Calculations on PdNiFe2B4 [Pm] with PBEsol yield a mass density of 8.016 g/cm³, a mean nearest-neighbor separation of 1.964 Å, an a-axis lattice constant of 4.005 Å, a unit-cell parameter b of 3.067 Å, a unit-cell edge length c of 5.399 Å and a β (conventional cell) of 91.40 degrees.
Calculations on SnCaO2 [P4mm] with PBEsol yield a mass density of 4.529 g/cm³, a mean nearest-neighbor separation of 2.191 Å, an a-axis lattice constant of 3.922 Å, a unit-cell edge length c of 4.548 Å and an average nearest-neighbor distance at the 4-coordinate Ca site of 2.241 Å.
Calculations on ordered Si0.375Ge0.625 [P-43m] (biaxial ε∥ = +1%, (001) plane) with PBE yield a mass density of 4.069 g/cm³, a mean nearest-neighbor separation of 2.452 Å, a distance from silicon to the closest atom in its first coordination shell of 2.447 Å, a longest Si bond length in the first coordination shell of 2.447 Å and a (001) out-of-plane strain of -0.733 %.
With PBE, we obtain for GeZrTa2O8 [P-4m2] a mass density of 8.020 g/cm³, a mean nearest-neighbor separation of 2.072 Å, an a-axis lattice constant of 3.545 Å, a unit-cell edge length c of 10.77 Å and an average nearest-neighbor distance at the 4-coordinate Ge site of 2.233 Å.
Calculations on mercuric sulfide [P6_3mc] with PBEsol yield a mass density of 7.564 g/cm³, a mean nearest-neighbor separation of 2.549 Å, an a-axis lattice constant of 4.165 Å, a unit-cell edge length c of 13.60 Å and an average nearest-neighbor distance at the 4-coordinate Hg site of 2.550 Å. Experiment gives HgS (phase not stated) a density of 8.09 g/cm³.
Calculations on Zr3VN4 [Pm-3m] (+0.5% biaxial strain in the (001) plane) with PBE yield a mass density of 6.786 g/cm³, a mean nearest-neighbor separation of 2.256 Å, a distance from vanadium to the closest atom in its first coordination shell of 2.256 Å, a longest V bond length in the first coordination shell of 2.272 Å and a (001) out-of-plane strain of -0.196 %.
With r2SCAN, we obtain for ZrHfSnBaO6 [I-4] a mass density of 7.279 g/cm³, a mean nearest-neighbor separation of 2.205 Å, an a-axis lattice constant of 5.824 Å, a unit-cell edge length c of 8.362 Å and an average nearest-neighbor distance at the 4-coordinate Sn site of 2.615 Å.
Calculations on SrNa4S2F2 [P4/mmm] with PBE+D3(BJ) yield a mass density of 2.041 g/cm³, a mean nearest-neighbor separation of 2.458 Å, an a-axis lattice constant of 4.236 Å and a mean first-shell distance ⟨R⟩ for the S site of 2.797 Å.
Calculations on ZnCdSiO4 [Pmc2_1] with PBEsol yield a mass density of 6.412 g/cm³, a mean nearest-neighbor separation of 1.902 Å, an a-axis lattice constant of 2.845 Å, a unit-cell parameter b of 5.182 Å, a unit-cell edge length c of 9.482 Å and an average nearest-neighbor distance at the 6-coordinate Si site of 1.833 Å.
Calculations on Co7Hf4Ge6 [Im-3m] (biaxial ε∥ = -1.5%, (001) plane) with PBE yield a mass density of 10.97 g/cm³, a mean nearest-neighbor separation of 2.483 Å, a distance from germanium to the closest atom in its first coordination shell of 2.394 Å, a longest Ge bond length in the first coordination shell of 2.525 Å and a (001) out-of-plane strain of 1.209 %.
With PBEsol, we obtain for calcite-type gallium borate a mass density of 4.952 g/cm³, a mean nearest-neighbor separation of 1.505 Å, an a-axis lattice constant of 4.590 Å, a unit-cell edge length c of 14.17 Å and an average nearest-neighbor distance at the 6-coordinate Ga site of 1.996 Å. As measured, it has a = 4.566, c = 14.176 Å (100 K, diffraction).
Calculations on WAlN2 [P-3m1] with PBEsol yield a mass density of 10.82 g/cm³, a mean nearest-neighbor separation of 2.057 Å, an a-axis lattice constant of 2.818 Å, a unit-cell edge length c of 5.328 Å and an average nearest-neighbor distance at the 6-coordinate Al site of 2.007 Å.
With PBE, we obtain for GaIn2As3 [Imm2] a mass density of 5.260 g/cm³, a mean nearest-neighbor separation of 2.557 Å, an a-axis lattice constant of 4.269 Å, a unit-cell parameter b of 12.81 Å, a unit-cell edge length c of 6.050 Å and an average nearest-neighbor distance at the 4-coordinate As site of 2.619 Å.
Calculations on ZrLi5P3 [C2/c] with PBE yield a mass density of 2.261 g/cm³, a mean nearest-neighbor separation of 2.538 Å, an a-axis lattice constant of 13.29 Å, a unit-cell parameter b of 6.029 Å, a unit-cell edge length c of 8.466 Å and a β (conventional cell) of 108.7 degrees.
With PBEsol, we obtain for Hf2LaKO6 [Amm2] a mass density of 7.686 g/cm³, a mean nearest-neighbor separation of 2.177 Å, an a-axis lattice constant of 8.221 Å, a unit-cell parameter b of 5.746 Å, a unit-cell edge length c of 5.771 Å and an average nearest-neighbor distance at the 6-coordinate Hf site of 2.056 Å.
Calculations on Ca6N2SbAs [Fm-3m] (biaxial ε∥ = +2.4%, (110) plane) with PBE yield a mass density of 3.312 g/cm³, a mean nearest-neighbor separation of 2.628 Å, a distance from arsenic to the closest atom in its first coordination shell of 3.379 Å, a longest As bond length in the first coordination shell of 3.493 Å and a (110) out-of-plane strain of -0.929 %.
With r2SCAN, we obtain for Lu3GaO6 [R3] a mass density of 9.107 g/cm³, a mean nearest-neighbor separation of 2.076 Å, an a-axis lattice constant of 5.494 Å, a unit-cell edge length c of 14.45 Å and an average nearest-neighbor distance at the 6-coordinate Lu site of 2.240 Å.
Calculations on IrNiCuAl3 [Cmcm] with r2SCAN yield a mass density of 8.370 g/cm³, a mean nearest-neighbor separation of 2.469 Å, an a-axis lattice constant of 4.308 Å, a unit-cell parameter b of 8.324 Å, a unit-cell edge length c of 8.749 Å and an average nearest-neighbor distance at the 14-coordinate Ir site of 2.751 Å.
Calculations on Al8As7Bi [Pmm2] with PBEsol yield a mass density of 4.122 g/cm³, a mean nearest-neighbor separation of 2.474 Å, an a-axis lattice constant of 4.076 Å, a unit-cell parameter b of 8.159 Å, a unit-cell edge length c of 11.50 Å and an average nearest-neighbor distance at the 4-coordinate Bi site of 2.652 Å.
Calculations on Pt4Pb7Sb [R3] with PBEsol yield a mass density of 13.09 g/cm³, a mean nearest-neighbor separation of 2.717 Å, an a-axis lattice constant of 9.278 Å, a unit-cell edge length c of 12.01 Å and an average nearest-neighbor distance at the 4-coordinate Pb site of 2.862 Å.
Calculations on NbFeCoSi [F-43m] (-1.5% uniaxial strain along [110]) with PBEsol yield a mass density of 8.059 g/cm³, a mean nearest-neighbor separation of 2.490 Å, a distance from iron to the closest atom in its first coordination shell of 2.490 Å, a longest Fe bond length in the first coordination shell of 2.527 Å and a ⟨ε⊥⟩ of 0.539 %.
With PBE+D3(BJ), we obtain for PtWS4 [P2/m] a mass density of 7.678 g/cm³, a mean nearest-neighbor separation of 2.402 Å, an a-axis lattice constant of 5.201 Å, a unit-cell parameter b of 3.392 Å, a unit-cell edge length c of 6.220 Å and a β (conventional cell) of 91.73 degrees.
With PBE, we obtain for Tl3AuNa4 [P-4m2] a mass density of 7.197 g/cm³, a mean nearest-neighbor separation of 3.188 Å, an a-axis lattice constant of 5.099 Å, a unit-cell edge length c of 8.004 Å and an average nearest-neighbor distance at the 8-coordinate Au site of 3.150 Å.
With PBE, we obtain for GeMn2O4 [Fd-3m] (remark: not the ground state) a mass density of 5.092 g/cm³, a mean nearest-neighbor separation of 1.925 Å, an a-axis lattice constant of 8.632 Å and an average nearest-neighbor distance at the 6-coordinate Mn site of 2.186 Å. In the lab, GeMn2O4 (δ, Sr2PbO4 type, Pbam) shows a density of 5.68 g/cm³ (X-ray density).
Calculations on β-erbium dihydride [Fm-3m] with PBEsol yield a mass density of 8.245 g/cm³, a mean nearest-neighbor separation of 2.229 Å, an a-axis lattice constant of 5.147 Å and an average nearest-neighbor distance at the 8-coordinate Er site of 2.229 Å. Experimentally, it has a density of 8.36 g/cm³ (fluorite) and a = 5.123 Å.
With r2SCAN, we obtain for GeS2O6 [P21/c] a mass density of 3.297 g/cm³, a mean nearest-neighbor separation of 1.586 Å, an a-axis lattice constant of 4.907 Å, a unit-cell parameter b of 6.643 Å, a unit-cell edge length c of 8.663 Å and a β (conventional cell) of 123.9 degrees.
With r2SCAN, we obtain for Ni2Th [Fd-3m] a mass density of 12.05 g/cm³, a mean nearest-neighbor separation of 2.720 Å, an a-axis lattice constant of 7.275 Å and an average nearest-neighbor distance at the 6-coordinate Ni site of 2.572 Å.
Calculations on ScB2Sb3 [P-6m2] with PBE+D3(BJ) yield a mass density of 5.297 g/cm³, a mean nearest-neighbor separation of 2.317 Å, an a-axis lattice constant of 3.708 Å, a unit-cell edge length c of 22.73 Å and a mean first-shell distance ⟨R⟩ for the Sc site of 2.322 Å.
With PBE, we obtain for alpha-PbO2-type germania [Pbcn] a mass density of 6.067 g/cm³, a mean nearest-neighbor separation of 1.897 Å, an a-axis lattice constant of 4.374 Å, a unit-cell parameter b of 5.410 Å, a unit-cell edge length c of 4.840 Å and a shortest Ge–X distance (X any atom) of 1.897 Å. When GeO2 (α) is measured, the density is 6.239 g/cm³.
Calculations on Pb5Sn2Si [P3m1] with PBE yield a mass density of 6.992 g/cm³, a mean nearest-neighbor separation of 2.877 Å, an a-axis lattice constant of 4.742 Å, a unit-cell edge length c of 15.87 Å and an average nearest-neighbor distance at the 4-coordinate Pb site of 2.980 Å.
Calculations on ilmenite-type lithium tantalate with PBE yield a mass density of 6.780 g/cm³, a mean nearest-neighbor separation of 1.973 Å, an a-axis lattice constant of 5.258 Å, a unit-cell edge length c of 14.48 Å and a shortest Ta–X distance (X any atom) of 1.926 Å. In the lab, LiTaO3 (trigonal (3m), R3c) shows a density of 7.46 g/cm³ (single crystal).
With PBE, we obtain for GaInNSb [P222_1] a mass density of 5.920 g/cm³, a mean nearest-neighbor separation of 2.299 Å, an a-axis lattice constant of 5.075 Å, a unit-cell parameter b of 6.995 Å, a unit-cell edge length c of 5.062 Å and an average nearest-neighbor distance at the 4-coordinate N site of 2.134 Å.